Computed values

CaGaSi (space group P-6m2) / r2SCAN / atomic volume 21.4 Å³ per atom
zinc-blende ZnSe (space group F-43m) / r2SCAN, averaged at 300 K / mean hole effective mass m_h* 0.67 m₀ [lab value: hole mass 0.6 m_e (density-of-states)]
CsNaAc2O4 (space group P3m1) / r2SCAN / ΔH_f -2.71 eV per atom
NiZrP (space group P6₃/mmc) / r2SCAN, from the Fermi surface / average plasma frequency 4.06 eV
NaLi₃S₂O₈ (space group P2₁) / r2SCAN / electronic contribution to the dielectric constant 2.12 / lowest optical phonon frequency 51 1/cm / highest zone-centre vibrational frequency including the LO shift 1226 1/cm / reciprocal effective permittivity for polarons (1/ε∞ − 1/ε0) 0.265
MgCa₃Li₈F₁₆ (space group P4mm) / r2SCAN, harmonic / edge wavenumber ratio ν_high/ν_low for the first gap in the r2SCAN lattice vibration spectrum (1 in the absence of a gap) 1 / highest frequency in the r²SCAN phonon dispersion 656 1/cm / r2SCAN wavenumber of the lowest Γ-point optical phonon (negative when imaginary) 32 1/cm
GaLiS₂ (space group I-42d) / r2SCAN / atomic volume 20.0 Å³ per atom [lab value: GaLiS2 (Pna21): volume 20.01 Å³/atom (diffraction)]
Cu₄SrAs₂ (space group R-3m) / r2SCAN / D_calc 6.93 g/cm3 / formation energy ΔE_cp relative to the most competing phases 28 meV per atom / cohesive energy E_c 3.71 eV per atom / N(E_F) 0.21 per eV per atom
WOBr₃ (space group P2₁/c) / HSE06 / calculated band gap 1.25 eV
MoLiO₂ (space group R-3m) / r2SCAN+U / calculated minimum vertical gap between the valence and conduction bands 3.54 eV
beta-SrCN₂ / r2SCAN+rVV10 / m_h* along the heaviest direction 1.86 m₀ / VB1–VB2 splitting at the VBM 0.00 eV / minimum interband spacing to the next-higher band over near-edge electron states 3.18 eV / smallest separation ΔE_min to the next band for near-edge hole states 0.00 eV / limited electron DOS mass 0.58 m₀
Fe₈Zr₃Mg (space group R3m) / r2SCAN / largest site-resolved magnetic moment 2.50 μB / μ_0M 0.96 T / absolute spin polarisation at the Fermi level 8 % / magnetic energy difference ΔE = E_other − E_FM (lowest-energy other order) 23 meV per magnetic atom
Sb₂O₂ClF (space group Cm) / HSE06+D3 / calculated minimum vertical gap between the valence and conduction bands 4.08 eV / D_calc 4.69 g/cm3 / formation energy ΔE_cp relative to the most competing phases 36 meV per atom
Os₂TaSc (space group Fm-3m) / r2SCAN / atomic volume 16.1 Å³ per atom
TaSrBaSbO₆ (space group R3) / r2SCAN+rVV10 / atomic volume 16.0 Å³ per atom
La₅Ge₃C (space group P6₃/mcm) / r2SCAN+rVV10 / D_calc 6.32 g/cm3 / formation energy ΔE_cp relative to the most competing phases 95 meV per atom / cohesive energy E_c 5.30 eV per atom / N(E_F) 0.95 per eV per atom